Simulation summary

formula, symmetry, system, method, remark, result, measured
As1 Se4 Te1, C2/m, -, "Eliashberg theory (on r2SCAN's linear response, with PBEsol's spin-orbit correction)", relaxed again to an a axis 7% longer than its try's, "electronic heat capacity coefficient calculated with r2SCAN, after any correction for spin-orbit interaction 11.05 mJ/(mol K²); Tc (anisotropic Eliashberg, r2SCAN, any SOC correction included) 1.6 K; λep 0.58; Tc (isotropic Migdal–Eliashberg) 1.3 K", -
Ti5Sn2, C2/m, (001) surface, DFT (PBEsol), -, workfunction 3.31 eV, -
ordered Mg0.25Zn0.75Se, P-43m, (3 3 1) facet, r2SCAN meta-GGA, -, surface formation energy 0.59 J/m2, -
Cu1 Zr2, I4/mmm, (0 0 1) facet, r2SCAN meta-GGA, -, workfunction 3.85 eV, -
O28 U5 Y9, P-1, (0 2 -1) facet, r2SCAN meta-GGA, -, VBM depth below vacuum 4.84 eV, -
dihafnium nitride, Pnnm, (1 0 1) facet, r2SCAN meta-GGA, -, workfunction 3.17 eV, -
Fe7 Mn6, I4/mmm, -, r2SCAN meta-GGA, -, atomic volume 12.5 Å3/atom, -
rock salt magnesium sulfide, Fm-3m, "temperature: 300, bands: hse06, carriers: holes, doping: 19", "AMSET without the carriers' screening of phonons (r2SCAN's bands fitted to HSE06's, with spin-orbit coupling)", -, p-type carrier mobility at room temperature computed with AMSET 16 cm²/Vs; hole drift mobility along the second-best axis at room temperature from AMSET 16 cm²/Vs; ratio of POP to total scattering rate for holes in the pristine crystal at room temperature 87 %; polar optical phonon scattering rate of holes in the pure crystal at room temperature 83.6 per ps; hole mobility at p = 10¹⁹ cm⁻³ and 300 K (AMSET) 11 cm²/Vs; AMSET electrical conductivity at room temperature for a hole concentration of 10¹⁹ cm⁻³ 18 S/cm, -
B3 Co1 Mo3, Cmcm, -, r2SCAN meta-GGA, -, atomic volume 10.2 Å3/atom, -
Sc3AlO6, R-3, -, r2SCAN meta-GGA, -, calculated Kane energy EP of the lowest direct interband transition 0.00 eV, -
Cu1 Hf2 Si2, P4/mbm, (2 1 1) facet, r2SCAN meta-GGA, -, workfunction 4.08 eV, -
strontium dialuminate, C2/c, -, r2SCAN meta-GGA, -, bulk modulus 114 GPa, -
Mg1 N1 Zr3, Pm-3m, (1 1 1) facet, r2SCAN meta-GGA, -, surface formation energy 1.90 J/m2, -
Ge2 Ir1 La1 Pd1, P4/nmm, -, r2SCAN meta-GGA, -, formation energy per atom -0.90 eV per atom, -
spinel magnesium orthosilicate, -, temperature: 300, HSE06 hybrid DFT, -, phonon thermal conductivity along c at room temperature from Boltzmann transport calculations with the HSE06 hybrid functional 30.25 W/m·K, "Mg2SiO4 (forsterite, Pnma): thermal conductivity = 3.3 W/(m K) (ceramic)"
La3 Te4, I-43d, -, "a learned potential, at 300 K with vibrations, on a structure that the potential relaxed and DFT didn't", -, "finite-temperature volume V at room temperature (MLIP, vibrations included) 31.83 Å3/atom", volume = 31.88 Å³/atom (diffraction)
In6Se7, P21/m, -, r2SCAN meta-GGA, -, "m*e along the lightest axis 0.27 m0; effective electron mass mn* in the direction of largest mass 0.62 m0; energy of the next band above the CBM at the same k-point, relative to the CBM 0.33 eV; minimum energy separation to the next conduction band for states near the CBM 0.29 eV; magnitude of the exchange splitting of the conduction band edge 0.00 eV; minimum eigenvalue of the hole effective-mass tensor 0.29 m0", -
ZrCoP, Pnma, "(210) surface, no spin", r2SCAN+rVV10, -, workfunction 4.01 eV, -
Ba2 Ir3 O8, R-3m, "gap: HSE06, wavelength: 248, period: 100, width: 30, height: 150", "Meep, on r2SCAN", -, extinction ratio of the wire-grid polariser at a wavelength of 248 nm 18.3 dB; WGP transmittance at 248 nm 55 %, -
dicobalt germanide, Pnma, -, r2SCAN meta-GGA, -, ratio of the two largest principal plasma energies (smaller/larger) 0.85; solar absorptance of a flat surface 42 %; visible light transmission (VLT) at 200 nm film thickness 0.00 %; −Re(ε)/Im(ε) at a wavelength of 555 nm 0.13; reflectance at 555 nm 55 %; ΔR between polarizations at 555 nm 3 points, -
orthorhombic TiNiSi, -, -, r2SCAN meta-GGA, -, calculated band gap Eg 0.00 eV, -
Al1 Cu1 Se4 Zn2, I-42m, -, "PBEsol, with HSE06's band energies", -, "p-type weighted mobility 51 cm²/Vs; basal-plane hole mobility (tetragonal, trigonal or hexagonal crystal) 58 cm²/Vs", -
Be1 S4 Zn3, P-43m, -, r2SCAN meta-GGA, -, atomic volume 18.2 Å3/atom, -
Ba3In2P4, C2/c, -, r2SCAN meta-GGA, -, formation energy per atom -1.02 eV per atom, -
lanthanum zirconate, C2/m, -, r2SCAN meta-GGA, -, density 4.74 g/cc; energy relative to competing phases 156 meV per atom; cohesion energy 7.20 eV per atom, "La2Zr2O7 (pyrochlore, Fd-3m): density = 6.05 g/cm³ (ceramic, theoretical X-ray density, XRD lattice constant)"
stannite Cu2ZnSiTe4, -, -, r2SCAN+rVV10, -, bulk modulus 60 GPa, -
ordered Mg0.2Cd0.8S, I-4, -, r2SCAN meta-GGA, -, r2SCAN electronic dielectric constant 5.04, -
LiGaO2, Pna21, -, "AMSET without the carriers' screening of phonons (r2SCAN's bands fitted to HSE06's, with spin-orbit coupling)", -, "p-type carrier mobility at 600 K computed with AMSET 2 cm²/Vs; maximum p-type power factor at 600 K from AMSET 3.5 μW/(cm K²); S (AMSET, p = 10¹⁹ cm⁻³, T = 600 K) 499 μV/K; maximum p-type thermoelectric figure of merit at 600 K (assumed κL) 0.19; hole drift mobility along the second-best axis at T = 600 K from AMSET 1 cm²/Vs; polar optical phonon scattering rate of holes in the pure crystal at 600 K 370.8 per ps", -
Ba1 Ga3 Mg5, Cmcm, -, r2SCAN meta-GGA, -, net magnetization 0.00 μB/atom, -
ScMn4Ga4Al4, I4/mmm, (110) surface, r2SCAN meta-GGA, -, surface formation energy 1.58 J/m2, -
Ir3 Lu2 Si5, Ibam, -, linear response in r2SCAN, -, electron-phonon mass enhancement parameter λ at the r2SCAN level 0.55, -
Mg3 Mn1 Se4, P-43m, -, r2SCAN+rVV10, -, formation energy per atom -1.30 eV per atom, -